AlMo$_3$Nb$_3$Sn (space group R3), (12$\bar{3}$2) slab by r2SCAN -> surface energy 2.47 J/m2
gamma-iron, (110) slab by r2SCAN -> work function 3.85 eV [experimental value: Fe (γ, Fm-3m): work function = 4.68 eV (flagged relatively uncertain, photoemission)]
Ni$_5$V$_4$ (space group I4/mmm) by r2SCAN -> formation energy -0.13 eV/atom
GaOY$_3$ (space group Pnma) by r2SCAN -> density 5.51 g/cm³, energy above competing phases 63 meV/atom, cohesive energy 5.16 eV/atom, states at Fermi level 0.44 per eV per atom
F$_{56}$I$_7$PXe$_8$ (space group I4), (110) slab by r²SCAN+rVV10 -> surface energy 0.17 J/m2
mercuric oxide (space group I4/mmm) by r2SCAN -> formation energy -0.24 eV/atom [experimental value: HgO (Pnma): formation enthalpy = -91 kJ/mol (298 K, Kubaschewski thermochemical tables)]
C$_3$Ta$_2$Ti$_2$ (space group C2/m), (001) slab by r2SCAN -> surface energy 2.39 J/m2
NaO$_4$ScSn (space group Pmc2$_1$) by r²SCAN+rVV10 -> density-of-states mass of the electrons 0.41 mₑ, density-of-states mass of the holes 8.22 mₑ, electrons' least distance to the next band, among the states near their edge 0.87 eV, electron mass in the lightest direction 0.37 mₑ, electron mass in the heaviest direction 0.47 mₑ, distance from the electrons' edge to the other spin's 0.00 eV
Sn$_5$Sr$_3$ (space group Cmcm), (111) slab by RPBE -> adsorption energy of COOH by RPBE -1.15 eV, adsorption energy of HCOO by RPBE -2.81 eV, adsorption energy of COOH less that of HCOO by RPBE 1.663 eV
spinel O$_4$Sc$_2$Zn by r2SCAN -> bulk modulus 165 GPa
AgErPb (space group P$\bar{6}$2m) by r2SCAN (remark: 4f moments left out) -> magnetic moment 0.00 μB/atom
BiCu$_3$S$_3$ (space group P2$_1$2$_1$2$_1$), (101) slab by r²SCAN+rVV10 (remark: perhaps lowered by a distortion) -> surface energy 0.56 J/m2
O$_6$SnSr$_4$ (space group R$\bar{3}$c) by HSE06 -> calculated band gap 4.69 eV
As$_7$BiIn$_8$ (space group F$\bar{4}$3m) by PBEsol -> magnetic moment 0.00 μB/atom
FeNi12Sn3 (space group P4/mmm) by r2SCAN -> shear modulus 91 GPa, Young's modulus 234 GPa
Cs2PdAuBr6 (space group I4/mmm) by r²SCAN+rVV10 -> shear modulus 16 GPa, Young's modulus 41 GPa